Compound & Symmetry & Case & Functional & Remark & Result & observed \\
\hline
tetragonal TiNbO4 & P-4m2 & - & MACE-MPA-0 (machine-learned potential) & - & volume per atom 10.8 Å³/atom & - \\
monoclinic MnCrF5 & C2/c & - & r2SCAN & - & highest spin moment of any atom 4.610 μB & - \\
chalcopyrite AgInS2 & I-42d & -3% biaxial strain in the (110) plane & SevenNet-l3i5 (machine-learned potential) & - & elastic strain energy 11.31 meV per atom; direction-averaged in-plane stress σ_ip (positive for tension) -2.349 GPa & - \\
orthorhombic Pt3Al3BC & Amm2 & - & PET-OMat-S (machine-learned potential) & - & volume per atom 15.0 Å³/atom & - \\
monoclinic Ba2Bi2O5 & P2_1/c & (001)-plane biaxial strain: +1.2% & r2SCAN & - & CBM effective mass 0.57 m₀ & - \\
tetragonal VSi5C6 & P-4m2 & - & PBEsol & - & volume per atom 10.6 Å³/atom & - \\
Mo2Pt3Pd & Pmm2 & +2% biaxial strain in the (001) plane & r2SCAN & - & density of states N(E) averaged over approximately E_F ± 0.2 eV 0.612 states/eV per atom & - \\
trigonal Ga4Se3S & P3m1 & - & PET-OMat-S+D3(BJ) (machine-learned potential) & - & volume per atom 23.8 Å³/atom & - \\
cubic perovskite lithium barium fluoride & - & - & optB88-vdW & - & lowest optical-branch frequency at the BZ center (negative for an imaginary mode) 150.3 cm⁻¹ & - \\
trigonal VSn3S4Se4 & P-3m1 & - & LDA & - & net magnetization 0.09 μB/atom & - \\
monoclinic GeSn2N4 & Pm & - & SevenNet-0 (machine-learned potential) & - & elastic Debye temperature θ_D 344.7 K & - \\
Sb2Te3 & R-3m & +3% biaxial strain in the (0001) plane & PBE+D3(BJ) & - & lattice parameter a 4.402 Å; c-axis lattice parameter 28.86 Å; ρ 6.440 g/cm³; nearest-neighbor distance averaged over all atoms 3.064 Å; shortest Sb–neighbor distance in the first coordination shell 3.036 Å; maximum distance from Sb to its first-shell neighbors 3.177 Å & unstrained Sb2Te3 (rhombohedral tetradymite, R-3m): a = 4.256, c = 30.363 Å (300 K, hexagonal setting, powder XRD); unstrained Sb2Te3 (trigonal, R-3m): density = 6.505 g/cm³ \\
tetragonal TaRu2Al & P4/mmm & shear strain of +5.4% between the [100] and [001] directions & r2SCAN & - & density of states N(E) averaged over approximately E_F ± 0.2 eV 0.210 states/eV per atom; mean magnitude of the group velocity on the Fermi surface 4.828 10⁵ m/s; elastic strain energy 16.00 meV per atom; shear stress τ 6.470 GPa & - \\
GeBrI & - & isolated sheet, +0.5% in-plane biaxial strain & HSE06@PBE & - & theoretical band gap 3.04 eV & - \\
Ba2HgAl2O6 & R-3m & - & MACE-MPA-0 (machine-learned potential) & - & volume per atom 17.5 Å³/atom & - \\
rhombohedral YScO3 (yttrium scandate) & R32 & - & r2SCAN+rVV10 & - & theoretical lowest direct band-gap energy E_dir 5.027 eV & - \\
La4HfTi3O14 & R-3m & -1.2% biaxial strain in the (0001) plane & PBE & - & lattice parameter a 7.381 Å; c-axis lattice parameter 18.49 Å; ρ 6.293 g/cm³; nearest-neighbor distance averaged over all atoms 2.078 Å; shortest O–neighbor distance in the first coordination shell 1.985 Å; maximum distance from O to its first-shell neighbors 2.281 Å & - \\
TiSnS4 & - & isolated sheet, -2.4% in-plane biaxial strain & WC & - & work function Φ 6.06 eV & - \\
cubic Sn3PbTe4 & Pm-3m & - & rev-vdW-DF2 & - & volume per atom 34.3 Å³/atom & - \\
monoclinic In10GaSn & C2 & (001)-plane biaxial strain: -1.2% & r2SCAN & - & density of states N(E) averaged over approximately E_F ± 0.4 eV 0.443 states/eV per atom & - \\
cubic perovskite barium titanate & - & shear strain of +1.8% between the [001] and [110] directions & r2SCAN & doubtful: the result may have an error that comes from the set-up or the analysis & CBM effective mass 0.65 m₀ & unstrained BaTiO3 (phase not stated): electron mass = 10 m_e (smallest effective mass, slightly oxygen-deficient) \\
monoclinic SnSiGe2O8 & C2/m & C2/m ordering, 67% unlike pairs & MACE-MPA-0 (machine-learned potential) & - & relative energy E_rel (reference: P-1 ordering) -10.22 meV per atom & - \\
cubic LaAg & Pm-3m & with the lattice vectors of ScAg & PET-OMat-S (machine-learned potential) & - & elastic stiffness coefficient c11 131.1 GPa; elastic stiffness coefficient c12 158.1 GPa; elastic stiffness coefficient c44 60.20 GPa & - \\
orthorhombic Co2InNi & Cmmm & - & PBEsol & - & ρ 9.564 g/cm³; lattice parameter a 5.186 Å; c-axis lattice parameter 2.727 Å; average In-site bond length (12 nearest neighbors) 2.617 Å & - \\
orthorhombic MnFePtNi & Pmmm & - & PBE & - & density of states N(E) averaged over approximately E_F ± 0.4 eV 0.876 states/eV per atom; highest spin moment of any atom 3.099 μB & - \\
rhombohedral Zn5STe4 & R3m & - & r2SCAN & - & lattice parameter a 4.230 Å; c-axis lattice parameter 51.69 Å; ρ 5.407 g/cm³; nearest-neighbor distance averaged over all atoms 2.549 Å & - \\
tetragonal KLi2PS4 & I-42m & - & MACE-MPA-0 (machine-learned potential) & - & formation energy from the elements -0.98 eV atom⁻¹ & - \\
tetragonal KNa2AsO4 & I-42m & with the lattice vectors of KAg2AsO4 & PBEsol & - & nearest-neighbor distance averaged over all atoms 2.009 Å; average Na-site bond length (4 nearest neighbors) 2.318 Å & - \\
monoclinic SiO2 (silica) & C2 & ε_[010] = -2%, uniaxial & PBEsol & - & elastic strain energy 1.524 meV per atom; σ (uniaxial, tension positive) -1.330 GPa & - \\
tetragonal LuPb2AsSe6 & P4/mmm & - & r2SCAN & - & ρ 6.586 g/cm³; nearest-neighbor distance averaged over all atoms 2.729 Å; lattice parameter a 5.203 Å; c-axis lattice parameter 10.60 Å; mean radius of the first coordination shell around the selenium site 2.592 Å & - \\
trigonal Ti4Al2CN & P-3m1 & (0001)-plane biaxial strain: +2.25% & PBE & - & volume per atom 14.1 Å³/atom & - \\
orthorhombic NaCrVO5 & Pmn2_1 & - & r2SCAN & - & net magnetization 0.00 μB/atom & - \\